When VSeO4 (space group P2_1/c) (↑↓↑↓ spin stacking of (010) planes) is calculated with r2SCAN meta-GGA (remark: doubtful), the nearest-neighbor distance averaged over all atoms is 1.680 Å.

When IrPt2NiSi4 (space group Pm) is calculated with SevenNet-0 (machine-learned potential), the bulk modulus is 155 GPa.

When RuO2 (P42/mnm) is measured, the volume is 10.45 Å³/atom (diffraction). When RuO2 (space group P4_2/mnm) is calculated with AM05, the cell volume per atom is 10.3 A^3/atom.

When AlB2-type LuSi2 is calculated with PBE+D3, the DOS near E_F (about ±0.2 eV) is 0.550 states/eV per atom and the average v_F is 6.923 10⁵ m/s.

We ran DFT (PBEsol) on Pb5Se4Te (space group C2/m) and found that its length of lattice vector a is 14.44 Å, its unit-cell parameter b is 4.357 Å, its length of lattice vector c is 10.67 Å, its density is 8.409 g/cm³, its nearest-neighbor distance averaged over all atoms is 3.049 Å and its lattice parameter β (conventional cell) is 119.5 degrees.

We ran PBE+D3(BJ) on GeSiO4 (space group Cmmm) (+2% uniaxial strain along [001], other dimensions held) and found that its E(ε) − E(0) is 5.906 meV/atom and its uniaxial stress (+ tensile, − compressive) is 11.11 GPa.

When Sc6AlInN8 (space group P2/m) is calculated with DFT (PBE), the minimum first-shell distance around In is 2.273 Å and the largest In–ligand distance in the first coordination shell is 2.293 Å.

We ran PET-OMAD-S (machine-learned potential) on TaAg (space group P4/nmm) and found that its cell volume per atom is 17.2 A^3/atom.